formula; symmetry; system; observed; method; remark; result
triclinic MgV4O10; P-1, No. 2; -; -; r²SCAN0; doubtful; theoretical maximum gap around the Fermi energy 3.895 eV
Cs2KInCl6; Fm-3m; Hg substituting for In, 1 in 4; -; r²SCAN+rVV10; -; "theoretical maximum gap around the Fermi energy 3.648 eV; theoretical HOMO-LUMO gap 0.000 eV"
K3H2F; I4/mmm; -; -; DFT (PBEsol); -; "theoretical maximum gap around the Fermi energy 3.799 eV; theoretical HOMO-LUMO gap 3.799 eV"
tetragonal strontium molybdate; -; Sb dopant on a Mo site, site fraction 1/4; -; HSE06 hybrid DFT; -; "theoretical maximum gap around the Fermi energy 4.441 eV; theoretical HOMO-LUMO gap 0.000 eV; net spin magnetic moment per cell 1 μ_B; largest on-site spin moment 0.280 μ_B"
YSI; -; Se dopant on a S site in a sheet, site fraction 1/12; -; DFT (PBEsol); -; "theoretical maximum gap around the Fermi energy 2.627 eV; theoretical HOMO-LUMO gap 2.627 eV"
AgTeO3; P21/m; Br substituting for Te (6-fold site), 1 in 8; -; HSE06 hybrid DFT; doubtful; theoretical maximum gap around the Fermi energy 1.499 eV
orthorhombic SrMg2Ti2O7; Imm2, No. 44; neutral Mg-on-Ti antisite, supercell size: 24 atoms; -; DD-r²SCANH; -; "theoretical maximum gap around the Fermi energy 1.743 eV; theoretical HOMO-LUMO gap 0.000 eV; net spin magnetic moment per cell 2 μ_B; largest on-site spin moment 0.795 μ_B"
triclinic Pb5CdSe3Te3; P1, No. 1; Bi dopant on a Te site (next to 1 Cd and 5 Pb), site fraction 1/6; -; vdW-DF2; -; "theoretical maximum gap around the Fermi energy 0.440 eV; theoretical HOMO-LUMO gap 0.000 eV"
rhombohedral La3SeO3; R-3, No. 148; neutral La self-interstitial, supercell size: 28 atoms; -; MS-PBEl; doubtful: the moment doesn't fit the electron count, so bands are partly filled on this k-mesh; "theoretical maximum gap around the Fermi energy 1.796 eV; theoretical HOMO-LUMO gap 0.000 eV"
alpha-tin(II) fluoride; C2/c, No. 15; -; -; HSE06 hybrid DFT; -; "theoretical maximum gap around the Fermi energy 3.992 eV; theoretical HOMO-LUMO gap 3.992 eV"
monoclinic Cd5S2Se3; Cm, No. 8; neutral S vacancy (site 2 of 2), supercell size: 30 atoms; -; HSE06 hybrid DFT; -; "theoretical maximum gap around the Fermi energy 1.684 eV; theoretical HOMO-LUMO gap 1.684 eV"
Ti2GeO6; P42/mnm; Bi substituting for Ti, 1 in 8; -; HLE17; -; "theoretical maximum gap around the Fermi energy 0.472 eV; theoretical HOMO-LUMO gap 0.000 eV"
monoclinic BaIn2O4; P2_1/m, No. 11; Ga dopant on an In site (site 1 of 2), site fraction 1/8; undoped BaIn2O4 (monoclinic, P21/c): band gap 2.8 eV (powder, diffuse reflectance); WC; -; "theoretical maximum gap around the Fermi energy 2.143 eV; theoretical HOMO-LUMO gap 2.143 eV"
trigonal GeBi4Te7; P-3m1, No. 164; -; band gap 0.17 eV (layered, alternating Bi2Te3 quintuple and GeBi2Te4 septuple layers, PbBi4Te7 type, single crystal, 23 K, ARPES); DD-r²SCANH; -; "theoretical maximum gap around the Fermi energy 0.865 eV; theoretical HOMO-LUMO gap 0.865 eV"
tetragonal bismuth oxyselenide; I4/mmm, No. 139; Al dopant on a Bi site, site fraction 1/10; -; DD-r²SCANH; -; "theoretical maximum gap around the Fermi energy 1.545 eV; theoretical HOMO-LUMO gap 1.545 eV"
fergusonite lanthanum niobate; -; Ga dopant on a Nb site, site fraction 1/4; LaNbO4 (C2/c): optical gap 4.35 eV (from a fit that allows for excitons, at an unstated temperature, by diffuse reflectance, on a powder); GW (G0W0@r²SCAN); -; "theoretical maximum gap around the Fermi energy 3.871 eV; theoretical HOMO-LUMO gap 1.372 eV"
monoclinic MgAu2O4; C2/c, No. 15; neutral Au vacancy, supercell size: 28 atoms; -; DD-RSH-CAM; -; "theoretical maximum gap around the Fermi energy 1.210 eV; theoretical HOMO-LUMO gap 1.210 eV; net spin magnetic moment per cell 3 μ_B; largest on-site spin moment 0.869 μ_B"
rhombohedral Sc4In3N7; R3, No. 146; Lu dopant on a Sc site (site 1 of 2), doped with 6.25% lutetium; -; DFT (PBEsol); -; "theoretical maximum gap around the Fermi energy 1.785 eV; theoretical HOMO-LUMO gap 1.785 eV"
trigonal Ba3Y2MoO9; P-3m1, No. 164; neutral O vacancy (6-fold site), supercell size: 30 atoms; -; r2SCAN meta-GGA; doubtful; theoretical maximum gap around the Fermi energy 1.667 eV
RbKAuP; Ama2; neutral H interstitial, 32-atom cell; -; HSE06 hybrid DFT; -; "theoretical maximum gap around the Fermi energy 1.393 eV; theoretical HOMO-LUMO gap 0.000 eV"
Rb2ScAgF6; R-3; neutral Sc-on-Ag antisite, 40-atom cell; -; r2SCAN meta-GGA; doubtful: the moment doesn't fit the electron count, so bands are partly filled on this k-mesh; "theoretical maximum gap around the Fermi energy 3.647 eV; theoretical HOMO-LUMO gap 0.000 eV"
triclinic Hf3ZrS3Se5; P1, No. 1; -; -; rev-vdW-DF2; -; "theoretical maximum gap around the Fermi energy 0.417 eV; theoretical HOMO-LUMO gap 0.417 eV"
trigonal Cs2LaLuS4; P-3m1, No. 164; -; -; r2SCAN meta-GGA; -; "theoretical maximum gap around the Fermi energy 2.612 eV; theoretical HOMO-LUMO gap 2.612 eV"
Al6PAs3Sb2; Pm; neutral P-on-As antisite (site 1 of 3), 24-atom cell; -; HSE06 hybrid DFT; -; "theoretical maximum gap around the Fermi energy 1.435 eV; theoretical HOMO-LUMO gap 1.435 eV"